tetragonal KFe2As2 (potassium iron arsenide) [I4/mmm], double counting: fixed, bands: r2scan, kelvin: 600, wavelength: 5000
functional: r²SCAN+DMFT at 600 K with no U on the anions and a fixed double counting, paramagnetic, from the conductivity under 0.5 eV
remark: as a metal, which may be false
plasma energy of the conductivity under 0.5 eV by DMFT: 2.40 eV

tetragonal Pb2MnO4 (lead manganese oxide) [P42/mbc]
functional: r²SCAN+U
largest atomic moment: 2.66 μB
magnetisation: 0.00 T
lead of parallel spins over the best other order: -1.6 meV per magnetic atom

cubic RhPdAl2 intermetallic [Fm-3m]
functional: GGA-PBEsol
density: 8.02 g/cm³
states at Fermi level: 0.55 per eV per atom

rhombohedral C2 S1 Ta3 [R3m]
functional: r2SCAN meta-GGA
net magnetic moment: 0.00 μB/atom

CrZn7 [Fm-3m]
functional: r2SCAN meta-GGA
volume: 14.1 Å³/atom

tetragonal LiNbGa2 intermetallic [P4/mmm]
functional: r2SCAN meta-GGA
phonon-limited resistivity at 300 K along the best direction in r2SCAN: 8.60 μΩ cm
ratio of the highest to the lowest resistivity by direction in r2SCAN: 1.35
phonon-limited resistivity at 77 K by Ziman's formula in r2SCAN: 1.22 μΩ cm
rise of the phonon-limited resistivity with temperature at 300 K in r2SCAN: 0.385 % per K
Drude lifetime of the electrons at 300 K in r2SCAN: 23.2 fs
plasma energy in r2SCAN: 4.51 eV

chalcopyrite silver aluminium diselenide [I-42d]
functional: r2SCAN meta-GGA
volume: 24.6 Å³/atom
expt.: volume = 23.83 Å³/atom (diffraction)

monoclinic Bi2 K2 Mg4 Se1 Te1 [P21]
functional: r²SCAN+rVV10
volume: 31.6 Å³/atom

trigonal sodium hexachlorotitanate(IV) [P-3m1]
functional: r²SCAN+rVV10
shear modulus: 12 GPa
Young's modulus: 31 GPa

rhombohedral MgPtS3 (magnesium platinum sulfide) [R-3]
functional: HSE06 hybrid DFT
calculated band gap: 2.09 eV

Ni3MnO4 [Cmmm], (201) surface
functional: r²SCAN+U
surface energy: 1.01 J/m2

rocksalt yttrium monosulphide [Fm-3m]
functional: r2SCAN meta-GGA
density: 4.76 g/cm³
energy above competing phases: -26 meV/atom
cohesive energy: 5.79 eV/atom
states at Fermi level: 0.45 per eV per atom
expt.: density = 4.95 g/cm³ (cubic, theoretical density)

cubic BaTaO3 (barium tantalum oxide) [Pm-3m]
functional: r2SCAN meta-GGA
bulk modulus: 196 GPa

LiSbO2 [C2/c]
functional: r2SCAN meta-GGA
net magnetic moment: 0.00 μB/atom

rhombohedral Nd6WO12 (neodymium tungsten oxide) [R-3]
functional: r2SCAN meta-GGA
formation energy: -3.44 eV/atom
expt.: Nd6WO12 (phase not stated): formation enthalpy = -6466 kJ/mol

cubic Ti4N3 (titanium nitride) [Pm-3m]
functional: r2SCAN meta-GGA
formation energy: -1.67 eV/atom